Simulation summary

[r²SCAN+rVV10] tetragonal Cs2CaHfTe4 (I-42m, #121): theoretical minimum direct energy gap = 2.10 eV
[r²SCAN0] monoclinic lithium carbonate (Li2CO3) (Cc, #9): theoretical minimum direct energy gap = 8.75 eV, density = 2.31 g/cm³, signed distance to the hull of all other phases (positive above) = 66 meV atom⁻¹; vs measured: Li2CO3 (C2/c): optical gap = 7.5 eV (roughly, between 7.1 and 7.6 eV by the onset's assumed shape, at 295 K, by reflection electron energy loss spectroscopy); Li2CO3 (zabuyelite, C2/c): density = 2.1 g/cm³ (single crystal, calculated from X-ray cell)